Computed values

| crystal | symmetry | system | theory | remark | result | experiment |
|---|---|---|---|---|---|---|
| orthorhombic ZrGeO4 | Cmmm | at 6 GPa | MACE-MPA-0 (machine-learned potential) | - | volume 11 Å³/atom | ZrGeO4 (I41/a) at ambient pressure: volume 10.41 Å³/atom (diffraction) |
| trigonal TiHfV2N4 | P3m1 | - | DFT (PBEsol) | - | volume 11 Å³/atom | - |
| hexagonal NaAcTe2 | P63/mmc | - | r2SCAN meta-GGA | without LO-TO splitting | highest zone-center phonon 150 cm-1 | - |
| rhombohedral HgZn3Se3Te | R3m | - | DFT (PBEsol) | - | formation energy -0.5 eV/atom | - |
| tetragonal TaTiZnGa | I-4m2 | - | DFT (PBEsol) | - | resistivity at 300 K 21 μΩ cm | - |
| tetragonal Li2RaGeSe4 | I-42m | - | r2SCAN meta-GGA | - | lowest optical phonon at the zone centre (negative if imaginary) 55.81 cm⁻¹; mean electronic relative permittivity 5.041; long-wavelength refractive index (mean over directions) 2.245 | - |
| PtTe2 | P-3m1 | +2.25% shear strain between [1-100] and [11-20] | r2SCAN meta-GGA | - | lowest optical phonon at the zone centre (negative if imaginary) 107.5 cm⁻¹ | - |
| VNiSi | P63/mmc | - | AM05 | - | calculated band gap 0.0 eV | - |